Simulation summary

Cs$_4$HgGa$_{12}$Sb$_6$P$_4$ [R3] was studied in HSE06 hybrid DFT, where its theoretical E$_{gap}$ equals 0.33 eV.
InGa3N4 [I-42m] was studied in DD-r2SCANH with spin-orbit coupling, where its theoretical E$_{gap}$ equals 2.45 eV. Measurements on InGa3N4 (alloy, P63mc) find a band gap of 2.55 eV (film, 105 nm, 295 K, optical transmission).
MgMn2Se2S [P3m1] was studied in HSE06 hybrid DFT, where its theoretical E$_{gap}$ equals 3.12 eV.
RbRaYWO$_6$ [F-43m] was studied in HSE06 hybrid DFT, where its theoretical E$_{gap}$ equals 3.91 eV.
Within HSE06 hybrid DFT, Y$_2$O$_2$Se (yttrium oxyselenide) [P6$_3$/mmc] is found to have a theoretical E$_{gap}$ of 3.11 eV.
Within an optimally tuned hybrid, SmHfZr$_4$GeNbO$_{16}$ [P2] (remark: 4f levels left out) is found to have a theoretical E$_{gap}$ of 5.20 eV.
GeSi$_2$N$_4$ [R-3] was studied in HSE06 hybrid DFT, where its theoretical E$_{gap}$ equals 5.30 eV.
Within r2SCAN meta-GGA, ZrMnCo4Ga2 [R-3m, #166] is found to have a theoretical E$_{gap}$ of 0.00 eV.
Within r2SCAN meta-GGA, B$_2$SbP [I-42d] is found to have a theoretical E$_{gap}$ of 1.08 eV.
CuMgCdInTe$_4$ [I-4] was studied in HSE06 with spin-orbit coupling, where its theoretical E$_{gap}$ equals 1.34 eV.
MoO$_2$Cl$_2$ (molybdenum dichloride dioxide) [R32] was studied in HSE06 hybrid DFT, where its theoretical E$_{gap}$ equals 3.43 eV.
ordered Hg$_{0.5}$Cd$_{0.5}$O [R-3m] was studied in DD-r2SCANH with spin-orbit coupling, where its theoretical E$_{gap}$ equals 2.65 eV.
WS2 [P31m] was studied in HSE06 hybrid DFT, where its theoretical E$_{gap}$ equals 1.10 eV. Experimentally, WS2 (P63/mmc) has a band gap of 1.3 eV (single crystal, p-type).
CuCdBeGaTe$_4$ [I-4] was studied in HSE06 hybrid DFT, where its theoretical E$_{gap}$ equals 1.76 eV.
Pb$_3$HgTi$_4$O$_{12}$ [I4mm] was studied in r2SCAN meta-GGA, where its theoretical E$_{gap}$ equals 2.03 eV.
TlNbO$_3$ (thallium niobate) [P4mm] was studied in G0W0 with spin-orbit coupling, where its theoretical E$_{gap}$ equals 2.65 eV.